Formula, Symmetry, Case, Functional, Remark, Calculated Eg [eV], observed
LN-type SnZnO3, -, -, DFT (r2SCAN), -, 1.96, band gap = 3.4 eV
trigonal Ga2InP3, "P3m1, trigonal", -, PBEsol+D3, -, 0.98, -
AlBN2, P3m1, "(11-20) surface, 5.7 Å film", hybrid DFT (HSE06), -, 3.44, -
beta-Ga2O3 (100), "C2/m, monoclinic", thickness t = 17.9 Å, PBE0@PBE, -, 4.73, "bulk Ga2O3 (β, C2/m): optical gap = 4.7 eV (single crystal, (100) face, UV transmission)"
β-GaSe, P63/mmc, "sheet, 1 layer", DFT (LDA), -, 2.14, "GaSe (P63/mmc): band gap = 2.3 eV (film, 3 layers, 77 K, scanning tunnelling spectroscopy)"
cubic C (110), "Fd-3m, cubic", 5.0 Å layer with hydrogen surface passivation, HSE06@PBE, -, 3.19, "bulk C (diamond, Fd-3m): band gap = 5.45 eV"
wurtzite ZnTe, P63mc, "(10-10) surface, 7.5 Å film", WC, -, 1.75, "ZnTe (P63mc): band gap = 2.3 eV (nanostructure, micro-photoluminescence of single nanowires at room temperature)"
Si3GeCSn, P1, -, HSE03, -, 0.71, -
tetragonal PbLi2GeS4, "I-42m, tetragonal", -, HSE06@PBE, -, 3.03, band gap = 2.41 eV
trigonal ordered AlP0.5Sb0.5, "P3m1, trigonal", -, WC, -, 0.28, -
rhombohedral MnInPCl, "R3m, rhombohedral", "2D slab, layer count 1", rev-vdW-DF2, -, 0.00, -
Al3GaP4, P-43m, -, GW (G0W0 from PBEsol), -, 2.19, -
half-Heusler MgCuBi, F-43m, "(110) surface, 6.7 Å film", PBE+D3(BJ), -, 0.00, -
tetragonal Ti2CaSrO6 (100), "I-42m, tetragonal", thickness t = 10.9 Å, DFT-PBE, -, 2.62, -
rhombohedral GeTe (11-20), -, thickness t = 4.2 Å, DFT (LDA), -, 0.45, "bulk GeTe (distorted rock salt, R3m): band gap = 0.6 eV"
orthorhombic ordered Sn0.5Ge0.5Se, "Pmc2_1, orthorhombic", "2D slab, layer count 4", HSE06@PBE, "doubtful: the step to a band edge, which was taken from another method's bands, may not hold here", 0.54, -
rhombohedral B2NP (11-20), "R3m, rhombohedral", thickness t = 8.7 Å, optB88-vdW, -, 0.33, -
trigonal In3AlN2As2, "P3m1, trigonal", -, LAK, -, 0.00, -
BaCa2As2, Cmc21, -, GLLB-SC, -, 1.85, -
orthorhombic ordered GeS0.5Se0.5, "Pmc2_1, orthorhombic", "2D slab, layer count 3", DFT (LDA), -, 0.91, "bulk GeS0.5Se0.5 (alloy, Pnma): band gap = 1.38 eV (polarised absorption and photoreflectance)"
inverse perovskite Ba3PbO, Pm-3m, -, hybrid DFT (HSE06), -, 0.00, -
NbP, I41md, -, SCAN, -, 0.00, "band gap = 0 eV (a metal, no gap)"
rhombohedral CdBeSSe (11-20), "R3m, rhombohedral", thickness t = 5.8 Å, PBE0@PBE, -, 3.90, -
ZnO (10-10), -, thickness t = 14.2 Å, r²SCANh+D4, -, 2.04, bulk ZnO (P63mc): band gap = 3.25 eV (direct)